Formula & Space group & System & Theory & Remark & Result & measured \\
\hline
YIr3B & Cm & no spin & r²SCAN & - & ρ 14.85 g/cm³; E_coh per atom 7.05 eV per atom; density of states at the Fermi energy 0.441 per eV per atom & - \\
Mo₂ZnSi₂ & No. 127 & - & r²SCAN & - & volume per atom 13.9 Å3/atom & - \\
Sr₃NiCu₂ & No. 12 & - & r²SCAN & - & ρ 4.53 g/cm³; E_coh per atom 2.98 eV per atom; density of states at the Fermi energy 0.468 per eV per atom & - \\
ScTiPd₂(331) surface & No. 225 & - & r²SCAN & - & surface formation energy 1.43 J/m2 & - \\
Mo₂Zn₃Ga & No. 213 & - & r²SCAN & - & net spin moment 0.00 μ_B/atom & - \\
In₄Ga₂O₉ & No. 63 & - & r2SCAN for the defects, against the other code's G0W0 band edges & - & Fermi-level limit for hole doping measured upward from the one-shot GW valence band top 1.93 eV; n-type doping limit below the G0W0 CBM -1.91 eV & - \\
MgZn₂O₃ & No. 186 & - & HSE & - & theoretical energy gap 3.14 eV & MgZn2O3 (alloy, P63mc): band gap = 3.99 eV (film, optical transmission) \\
MnSn₂(101) surface & No. 140 & - & r²SCAN & - & surface formation energy 0.71 J/m2 & - \\
CaAg₂Te₂ & No. 164 & - & r2SCAN+rVV10 & - & volume per atom 27.1 Å3/atom & - \\
ZnAlPSe & No. 160 & Si atom occupying a P lattice site & r2SCAN, against HSE06's band edges & - & EA − EV for Si 0.94 eV; trap depth of the deepest defect level, relative to the nearest band edge 0.94 eV & - \\
Zr₂SbN₂ & No. 194 & - & r²SCAN & - & modulus of rigidity (G) 32 GPa; Young's modulus E 90 GPa & - \\
Zn₅TeS₄ & No. 82 & - & HSE & - & theoretical lowest direct bandgap 2.96 eV; theoretical band gap with SOC 2.84 eV & - \\
SrCu₂Al₃(11-20) surface & No. 191 & - & r²SCAN & - & electron work function 3.85 eV & - \\
MgRh₂Ga & No. 123 & - & r²SCAN & - & incompressibility 162 GPa & - \\
HfBe₂ & No. 194 & - & r²SCAN & - & net spin moment 0.00 μ_B/atom & - \\
Sc2TiAl6 & I41/amd & - & a calculation of the electrons' pair interaction (RPA screening on LDA's bands, with Morel-Anderson retardation) & - & renormalised Coulomb pseudopotential (phonon energy 25 meV) 0.10 & - \\
LiPbB₅O₁₀ & No. 14 & - & r²SCAN & - & net spin moment 0.00 μ_B/atom & - \\
MoNi4Cu2Bi & I-4m2 & (001) surface, no spin & r²SCAN & - & electron work function 4.17 eV & - \\
tolovkite (IrSbS) & No. 198 & - & r2SCAN+rVV10 & - & ρ 10.34 g/cm³; E_hull (compound itself excluded from the hull) -118 meV atom⁻¹; E_coh per atom 5.05 eV per atom & density = 10.45 g/cm³ (pyrite type, 298 K, ordered, X-ray density) \\
MgAlSbTe & No. 29 & - & r2SCAN+rVV10 & - & modulus of rigidity (G) 20 GPa; Young's modulus E 52 GPa & - \\
Gd₂RuO₆ & No. 19 & - & HSE & - & theoretical lowest direct bandgap 1.46 eV & - \\
LiSiB₆(011) surface & No. 74 & - & r²SCAN & perhaps lowered by a distortion & surface formation energy 2.25 J/m2 & - \\
KNiIn₄(010) surface & No. 63 & no spin & r²SCAN & - & surface formation energy 0.52 J/m2 & - \\
W₂Co₃Si Laves phase & - & - & GGA-PBEsol & - & volume per atom 11.7 Å3/atom & - \\
BiW₂Se₂S₂BrCl₂ & No. 1 & - & r²SCAN & - & incompressibility 23 GPa & - \\
Al₂₃Ge₆MoO₄₈ & No. 6 & - & r²SCAN & - & modulus of rigidity (G) 106 GPa; Young's modulus E 268 GPa & - \\
Nb₂BN & No. 63 & neutral N monovacancy & r²SCAN & - & total magnetic moment difference (cell with one vacancy minus perfect cell) 0.00 μB & - \\
Hf2Os3Si & P63/mmc & - & r²SCAN & - & ρ 16.55 g/cm³; E_hull (compound itself excluded from the hull) 165 meV atom⁻¹; E_coh per atom 7.50 eV per atom; density of states at the Fermi energy 0.91 per eV per atom & - \\
TiVSbO₆ & No. 29 & - & r2SCAN+U & - & modulus of rigidity (G) 102 GPa; Young's modulus E 265 GPa & - \\
Ti3Mo2SiC4 & P63/mmc & - & r²SCAN & - & net spin moment 0.00 μ_B/atom & - \\
KCo₂Al₉ & No. 191 & - & GGA-PBEsol & - & incompressibility 79 GPa & - \\
Hg2GeO4 & Fddd & interstitial Cu & r²SCAN & may include the filling of a band & single-atom copper binding energy in the host -1.14 eV & - \\